Simulation summary

CaNi₄O₈ (R-3m, No. 166), (0001)-plane biaxial strain: +1% by PBEsol -> net magnetic moment μ 0.14 Bohr magnetons per atom
B2 CoFe, (110)-plane biaxial strain: -1.2% by r2SCAN+rVV10 -> net magnetic moment μ 2.39 Bohr magnetons per atom [observed: unstrained CoFe (Pm-3m): saturation moment per atom 2.5 μB (0 K)]
kesterite Cu₂MnSnS₄, with the lattice vectors of Cu₂MgSnS₄ by r2SCAN -> net magnetic moment μ 0.62 Bohr magnetons per atom [observed: unstrained Cu2MnSnS4 (I-42m): saturation moment per atom 0.5875 μB (in a saturating field, 1.4 K, vibrating-sample magnetometry)]
SrMn₂Sb₂ (P-3m1, No. 164) by PBEsol+SOC (remark: not the ground state) -> net magnetic moment μ 1.34 Bohr magnetons per atom